Simulation summary

Mg₅ScAl₇Si₅N₁₈ in P1, #1 by HSE06 hybrid DFT -> calculated smallest direct band-gap energy Eg,dir 4.84 eV
LiAgNb2O6 in R3 by HSE06 hybrid DFT -> calculated smallest direct band-gap energy Eg,dir 3.67 eV
KVBr₆ in C2/c, #15 by r2SCAN meta-GGA -> calculated smallest direct band-gap energy Eg,dir 0.50 eV
Li₂LaAsI₂ in I4/mmm, #139 by r2SCAN+rVV10 -> calculated smallest direct band-gap energy Eg,dir 0.51 eV
Sb₃AsO₆ in P1̄, #2 by HSE06 hybrid DFT -> calculated smallest direct band-gap energy Eg,dir 4.04 eV
AlGe₂Se in P3̄m1, #164 by HSE06 hybrid DFT -> calculated smallest direct band-gap energy Eg,dir 1.01 eV
Na3VO4 in I-42m by HSE06 hybrid DFT -> calculated smallest direct band-gap energy Eg,dir 5.22 eV
MnSn₂F₆ in Ccc2, #37 by r2SCAN meta-GGA -> calculated smallest direct band-gap energy Eg,dir 3.06 eV
LiCaAs in Pnma, #62 by HSE06+D3 -> calculated smallest direct band-gap energy Eg,dir 1.62 eV, D_calc 3.57 g/cc, energy above the lowest-energy combination of other phases -107 meV atom⁻¹
K₂SbAsSe₄ in C2, #5 by HSE06 hybrid DFT -> calculated smallest direct band-gap energy Eg,dir 1.99 eV
CaGa₂As₂ in R3̄m, #166 by HSE06 hybrid DFT -> calculated smallest direct band-gap energy Eg,dir 0.44 eV, D_calc 4.73 g/cc, energy above the lowest-energy combination of other phases -18 meV atom⁻¹ [experiment: CaGa2As2 (trigonal): density 4.793 g/cm³ (200 K, calculated from X-ray cell)]
ThAgSbO in P4/nmm, #129 by HSE06 hybrid DFT -> calculated smallest direct band-gap energy Eg,dir 0.33 eV
Mg2GeO4 in Pnma by HSE06 hybrid DFT -> calculated smallest direct band-gap energy Eg,dir 5.50 eV, D_calc 4.03 g/cc, energy above the lowest-energy combination of other phases 11 meV atom⁻¹ [experiment: density 4.018 g/cm³ (olivine, 298 K); Mg2GeO4 (spinel, Fd-3m): optical gap 5.1 eV (film, spectroscopic ellipsometry)]
Al₃PS₃ in Cm, #8 by HSE06 hybrid DFT -> calculated smallest direct band-gap energy Eg,dir 2.70 eV
CsSnIBr₂ in Pmc2₁, #26 by HSE06 hybrid DFT -> calculated smallest direct band-gap energy Eg,dir 0.93 eV [experiment: CsSnIBr2 (alloy, Pm-3m): band gap 1.65 eV (optical absorption onset)]
Cs₂TlIrBr₆ in P3̄m1, #164 by HSE06 hybrid DFT -> calculated smallest direct band-gap energy Eg,dir 2.95 eV, calculated band gap in the presence of spin-orbit coupling 2.74 eV
Co3InSnS2 in R-3m by HSE06 hybrid DFT -> calculated smallest direct band-gap energy Eg,dir 0.83 eV
Ca8Si17O36F12 in P2 by r2SCAN meta-GGA -> calculated smallest direct band-gap energy Eg,dir 5.95 eV
CsTlSb₂O₄ in P1̄, #2 by r2SCAN+rVV10 -> calculated smallest direct band-gap energy Eg,dir 2.42 eV
Na₃AgBr₄ in Pm3̄m, #221 by HSE06 hybrid DFT -> calculated smallest direct band-gap energy Eg,dir 4.03 eV
La(CO3)(OH) in P212121 by HSE06 hybrid DFT -> calculated smallest direct band-gap energy Eg,dir 7.29 eV
K₃Cu₃N₂ in R3̄m, #166 by r2SCAN+rVV10 -> calculated smallest direct band-gap energy Eg,dir 1.59 eV
CsGeI3 in R3m by HSE06 hybrid DFT -> calculated smallest direct band-gap energy Eg,dir 1.41 eV [experiment: band gap 1.51 eV (20 K, band-edge photoluminescence peak)]
ordered BaHf₀.₅Ti₀.₅O₃ in Fm3̄m, #225 by HSE06 hybrid DFT -> calculated smallest direct band-gap energy Eg,dir 4.03 eV, D_calc 7.34 g/cc, energy above the lowest-energy combination of other phases 5 meV atom⁻¹